DFT results

1. Cs2NaScCl6 (cesium sodium scandium chloride) in P4/mmm, ordered P4/mmm structure with 67% unlike-atom pairs: MACE-MPA-0 (machine-learned potential) volume per atom 30.8 Å³ per atom
2. PdNi5Te6Se2 in R3m, pressurized to 0.5 GPa: r2SCAN volume per atom 21.0 Å³ per atom
3. BeMg3S2Se2 in R3m: PET-OMAD-S (machine-learned potential) volume per atom 22.0 Å³ per atom
4. brookite (titanium(IV) oxide): GFN1-xTB (tight binding) volume per atom 9.6 Å³ per atom; vs measured: volume = 10.72 Å³/atom (diffraction)
5. SrMnP in P4/nmm, pressurized to 4.5 GPa: LDA volume per atom 18.9 Å³ per atom
6. In3AsSb2 in P-3m1, -1.6% uniaxial strain along [0001]: r2SCAN volume per atom 26.3 Å³ per atom
7. EuRu4Sb12 in Im-3: r²SCAN+rVV10 volume per atom 23.8 Å³ per atom
8. ScGe3O6H3 in R3m, pressurized to 1.5 GPa: PBEsol volume per atom 12.7 Å³ per atom
9. Ti6C5O in C2/m: r2SCAN volume per atom 10.1 Å³ per atom
10. La4HF3Cl8 in Imm2, at 1.5 GPa: MACE-MPA-0+D3(BJ) (machine-learned potential) volume per atom 22.5 Å³ per atom
11. CaZnGe in P6_3/mmc: BEEF-vdW volume per atom 22.6 Å³ per atom
12. Cd5MgS3Te3 in Cm: MACE-MPA-0 (machine-learned potential) volume per atom 30.7 Å³ per atom
13. HfZrTi2O8 in Pm: SevenNet-l3i5 (machine-learned potential) volume per atom 11.9 Å³ per atom
14. K2InGaSb2 in Cm: HSE06 volume per atom 34.7 Å³ per atom
15. Nb2VNi in Ama2, uniaxially strained by -1.6% along [010]: r2SCAN volume per atom 15.0 Å³ per atom
16. VReSe3Te in Pm, biaxially strained by -1% in the (001) plane: r²SCAN+D3(BJ) volume per atom 21.3 Å³ per atom
17. Ni2AgCuIn2 in P3m1: PBEsol volume per atom 14.8 Å³ per atom
18. beta-Mn-type Mo3Al2C, uniaxially strained by -0.8% along [111]: PBEsol volume per atom 13.2 Å³ per atom
19. LaHg2Tl in Fm-3m: PET-MAD-S 1.6 (machine-learned potential) volume per atom 26.1 Å³ per atom
20. beta′-molybdic oxide: PET-OMAD-S (machine-learned potential) volume per atom 13.5 Å³ per atom; vs measured: volume = 13.34 Å³/atom (diffraction)
21. Fr9Bi2Sb in Immm, -1.5% biaxial strain in the (010) plane: PBEsol volume per atom 50.5 Å³ per atom
22. Pd3Zn2In in P4/mmm, uniaxially strained by -2.4% along [100]: r2SCAN volume per atom 15.1 Å³ per atom
23. In5Ga2PSb6 in R3m, +1% biaxial strain in the (0001) plane: r2SCAN volume per atom 32.5 Å³ per atom
24. Sc3Pd2In4 in P-6: PBEsol volume per atom 19.9 Å³ per atom